Computed values

Q: What does optB88-vdW give for Hf3Co2Si3 [No. 63] (remark: doubtful: it includes the strain energy of another functional's geometry)?
A: The enthalpy of formation is -0.78 eV atom⁻¹.

Task: estimate the DFT-LDA result for TiNbCN [P-6m2] (remark: doubtful: it includes the strain energy of another functional's geometry).
Answer: enthalpy of formation -1.17 eV atom⁻¹

Measurements on TiSi (Pnma) find a formation enthalpy of -143 kJ/mol (mass spectrometry).
Q: What does WC give for FeB-type titanium monosilicide [No. 62] (remark: doubtful: it includes the strain energy of another functional's geometry)?
A: The enthalpy of formation is -0.84 eV atom⁻¹.

As measured, AlN (P63mc) has a formation enthalpy of -76.47 kcal/mol (single crystal, 298.15 K, direct nitridation calorimetry).
Task: estimate the vdW-DF-cx result for aluminum nitride (AlN) (remark: doubtful: it includes the strain energy of another functional's geometry).
Answer: enthalpy of formation -1.68 eV atom⁻¹

Q: What does r2SCAN+rVV10 give for NiPtAg6Cu8 [No. 6] (remark: doubtful: it includes the strain energy of another functional's geometry)?
A: The enthalpy of formation is 0.09 eV atom⁻¹.

Experiment gives NaCl (Fm-3m) a formation enthalpy of -411.2 kJ/mol (298 K, Kubaschewski thermochemical tables).
Task: estimate the revPBE result for sodium chloride (NaCl) (remark: doubtful: it includes the strain energy of another functional's geometry).
Answer: enthalpy of formation -1.77 eV atom⁻¹

Q: What does DFT (PBEsol) give for Co3Ni2Si10 [No. 12] (remark: doubtful: it includes the strain energy of another functional's geometry)?
A: The enthalpy of formation is -0.56 eV atom⁻¹.

Q: What does DFT (PBEsol) give for ordered Al0.5Ga0.5F3 [No. 148] (remark: doubtful: it includes the strain energy of another functional's geometry)?
A: The enthalpy of formation is -3.14 eV atom⁻¹.

Task: estimate the DFT (PBEsol) result for MgCd3S4 [P21/m].
Answer: enthalpy of formation -0.76 eV atom⁻¹

As measured, HfCl4 (P2/c) has a formation enthalpy of -237 kcal/mol (298 K).
Task: estimate the revPBE result for hafnium tetrachloride (HfCl4) [No. 13] (remark: doubtful: it includes the strain energy of another functional's geometry).
Answer: enthalpy of formation -1.76 eV atom⁻¹

Q: What does PET-MAD-S 1.6 (machine-learned potential) give for ThRhGa [P-62m]?
A: The enthalpy of formation is -0.98 eV atom⁻¹.

Task: estimate the DFT-LDA result for a freestanding sheet of NbW3Te3SSe4 (remark: doubtful: it includes the strain energy of another functional's geometry).
Answer: enthalpy of formation -0.46 eV atom⁻¹

Task: estimate the optB86b-vdW result for a freestanding sheet of TaW3S8 [No. 8] (1 layer) (remark: doubtful: it includes the strain energy of another functional's geometry).
Answer: enthalpy of formation -0.95 eV atom⁻¹

Task: estimate the vdW-DF-cx result for Al2ClF5 [I4/mmm] (remark: doubtful: it includes the strain energy of another functional's geometry).
Answer: enthalpy of formation -3.08 eV atom⁻¹

Q: What does DFT (PBEsol) give for Ga3As2Sb [No. 44]?
A: The enthalpy of formation is -0.23 eV atom⁻¹.

Task: estimate the PET-MAD-S 1.6 (machine-learned potential) result for Pb2Si3Ge5 [C2].
Answer: enthalpy of formation 0.14 eV atom⁻¹

Task: estimate the PBE+D3(BJ) result for Ga3Sb2P [No. 44].
Answer: enthalpy of formation -0.18 eV atom⁻¹

Q: What does DFT (PBEsol) give for Zn3P2S8 [No. 118]?
A: The enthalpy of formation is -0.49 eV atom⁻¹.

Q: What does DFT (PBEsol) give for TaMo2N3 [No. 155]?
A: The enthalpy of formation is -0.81 eV atom⁻¹.

Task: estimate the r2SCAN meta-GGA result for W4Ta3Mo [No. 6].
Answer: enthalpy of formation 0.09 eV atom⁻¹

Q: What does DFT (PBEsol) give for YScIn2N4 [No. 8]?
A: The enthalpy of formation is -0.89 eV atom⁻¹.

Q: What does DFT-LDA give for Hf4AgCu [No. 12] (remark: doubtful: it includes the strain energy of another functional's geometry)?
A: The enthalpy of formation is -0.12 eV atom⁻¹.

Q: What does PBE+D3(BJ) give for a freestanding sheet of In2GaTe4 [No. 156] (1 layer)?
A: The enthalpy of formation is -0.15 eV atom⁻¹.

Q: What does LAK give for AlGa3P2As2 [No. 6] (remark: doubtful: it includes the strain energy of another functional's geometry)?
A: The enthalpy of formation is -0.54 eV atom⁻¹.

Q: What does SevenNet-0 (machine-learned potential) give for Hf4Ta2In5 [No. 15]?
A: The enthalpy of formation is -0.05 eV atom⁻¹.

Task: estimate the DFT-LDA result for BiSb3S2Te4 [No. 8].
Answer: enthalpy of formation -0.20 eV atom⁻¹

Q: What does r2SCAN meta-GGA give for Ag2AlGaTe4 [No. 82]?
A: The enthalpy of formation is -0.40 eV atom⁻¹.

Q: What does DFT-LDA give for HfSTe [No. 156] (remark: doubtful: it includes the strain energy of another functional's geometry)?
A: The enthalpy of formation is -1.25 eV atom⁻¹.

Q: What does rSCAN give for In2Al8P5Sb2As3 [No. 8] (remark: doubtful: it includes the strain energy of another functional's geometry)?
A: The enthalpy of formation is -0.53 eV atom⁻¹.

Q: What does DFT (PBE) give for Na3LiH8O4Cl4 [No. 12]?
A: The enthalpy of formation is -1.35 eV atom⁻¹.

Task: estimate the DFT (PBE) result for HfTaSi2 [No. 166] (remark: doubtful: it includes the strain energy of another functional's geometry).
Answer: enthalpy of formation -0.37 eV atom⁻¹

Task: estimate the r2SCAN meta-GGA result for AuCo2NiSn4 [No. 10] (remark: doubtful: it includes the strain energy of another functional's geometry).
Answer: enthalpy of formation -0.04 eV atom⁻¹